ordered ReS₁.₂₅Se₀.₂₅Te₀.₅ [#156] was studied in rev-vdW-DF2, where its formation energy from the elements equals -0.20 eV/atom.

Within MACE-MPA-0+D3(BJ) (machine-learned potential), ordered Mg₀.₆₂₅Zn₀.₃₇₅Se [#160] is found to have a G_VRH of 43.53 GPa, a polycrystalline Young's modulus (Hill) of 109.2 GPa, an elastic stiffness constant C11 of 131.3 GPa, an elastic stiffness constant C12 of 45.37 GPa, an elastic stiffness constant C13 of 45.37 GPa and an elastic stiffness constant C33 of 130.8 GPa.

Within MACE-MPA-0 (machine-learned potential), normal spinel magnesium indium oxide (at a pressure of 15 GPa) is found to have a volume per atom of 12.0 A^3/atom.

Cu₃Se₂ [#99] was studied in DFT-PBEsol, where its formation energy from the elements equals -0.11 eV/atom. In the lab, Cu3Se2 (P-421m) shows a formation enthalpy of -98.9 kJ/mol (powder, 298.15 K, calorimetry).

Ge₂SbGaTe₅ [#156] (ε_biax = +1.6% in the (0001) plane) was studied in DFT-PBE (remark: doubtful), where its DOS within ~0.2 eV of EF equals 0.224 states/eV per atom.

MoZrSi₄ [#3] was studied in DFT-PBE, where its formation energy from the elements equals -0.48 eV/atom.

Within SevenNet-0 (machine-learned potential), Nb₇Zr [#10] (-2.25% biaxial (100) strain at constant perpendicular cell length) is found to have a strain energy of 21.32 meV per atom and an average in-plane normal stress (+ tensile, − compressive) of -8.503 GPa.

Within DFT-PBEsol, Ni₂BaPAs [#107] (+1% biaxial (001) strain at constant perpendicular cell length) is found to have a strain energy of 1.793 meV per atom and an average in-plane normal stress (+ tensile, − compressive) of 1.700 GPa.